crystal, space group, system, functional, result, measured
beta-indium monoselenide, -, at 1 GPa, GLLB-SC, calculated band gap 1.1 eV, "InSe (P63/mmc) at ambient pressure: band gap 1.27 eV (300 K, optical absorption)"
tetragonal ordered Ta₀.₄Nb₀.₆, "I4/mmm, #139", on the lattice of Ta2Mo3, r²SCAN+SOC, density of states within about 0.2 eV of the Fermi level 1.280 states/eV per atom, -
Cu3Au-type TiIr₃, -, at 8 GPa, r²SCAN, volume 14 Å³/atom, TiIr3 (Pm-3m) at ambient pressure: volume 14.21 Å³/atom (diffraction)
tetragonal Ag₅Cu₂, "I4/mmm, #139", -, PBEsol, energy of formation 0.0 eV/atom, -